Calculated properties

Al6N5P (No. 156), neutral interstitial H (H_i), 36 atoms per supercell, pure elements as reference by PBEsol -> E_form 0.73 eV
(100) Ba2CaB2O6 surface (No. 12), 8.4 Å thin film by SevenNet-l3i5 (machine-learned potential) -> specific surface energy 0.73 J/m^2
(001) MnP-type NiSi surface, 5.5 Å thin film by PBE -> E_vac − EF 4.31 eV; vs experiment: NiSi (Pnma): work function = 4.82 eV
(11-20) SnGeSSe surface (No. 160), 8.0 Å thin film by r2SCAN+rVV10 (remark: doubtful: it includes the strain energy of another functional's geometry) -> specific surface energy 0.35 J/m^2
(110) NaCl-type InP surface, 7.8 Å thin film by PBE -> DOS within ~0.2 eV of EF 0.352 states/eV per atom
(110) SnGeTe2 surface (No. 123), 12.2 Å thin film by r2SCAN -> electron affinity 3.81 eV
NaLiSbNbO6 (No. 146), Ti at the Sb position (Ti_Sb), 1 of 4 replaced by PBEsol (remark: doubtful: it includes the strain energy of another functional's geometry) -> substitution energy -2.81 eV
Au3AgIn (No. 156), neutral Au vacancy (V_Au) (next to 3 Ag, 6 Au and 2 In), 30-site supercell by LDA -> mean outward relaxation of the nearest neighbours around the defect -0.142 Å, displacement d_max of the most displaced host atom 0.523 Å
(010) HfZrO4 surface (No. 59), 3.6 Å thin film by LAK -> calculated band gap 4.21 eV
Hf3Zr2S3Se7 (No. 156), neutral Zr vacancy (V_Zr) (site 1 of 2), 45 atoms per supercell, pure elements as reference by r2SCAN+D3(BJ) -> E_form 8.36 eV
(0001) Li3Ag surface (No. 194), 9.3 Å thin film by RPBE (remark: doubtful) -> DOS within ~0.2 eV of EF 0.240 states/eV per atom
Al2PAs (No. 8) by optB86b-vdW -> calculated largest spacing between adjacent energy levels near the Fermi level 1.419 eV, calculated HOMO-LUMO gap 1.419 eV
WMoS4 (No. 164), neutral native S interstitial (S_i), 48-site supercell by PBE+D3(BJ) -> calculated largest spacing between adjacent energy levels near the Fermi level 0.350 eV, calculated HOMO-LUMO gap 0.350 eV; vs experiment: undoped WMoS4 (alloy, P63/mmc): band gap = 1.4 eV (photoluminescence at ambient conditions)
WTiSi2 (No. 187), Hf at the W position (Hf_W), 1 of 9 replaced by r2SCAN (remark: doubtful: it includes the strain energy of another functional's geometry) -> substitution energy -0.57 eV
Sn2SeS3, neutral Se vacancy in a sheet, 36-atom cell by PBE (remark: doubtful: the cell's symmetry or starting geometry may have kept it from a lower structure) -> thickness excluding van der Waals radii 3.462 Å, mean outward relaxation of the nearest neighbours around the defect 0.319 Å, displacement d_max of the most displaced host atom 0.321 Å
defect chalcopyrite ZnGa2Te4 (No. 82), In at the Ga position (In_Ga) (site 1 of 2), 1 of 10 replaced by LDA -> calculated largest spacing between adjacent energy levels near the Fermi level 0.901 eV, calculated HOMO-LUMO gap 0.901 eV; vs experiment: undoped ZnGa2Te4 (defect chalcopyrite, I-4): band gap = 1.35 eV (298 K, structure assignment uncertain)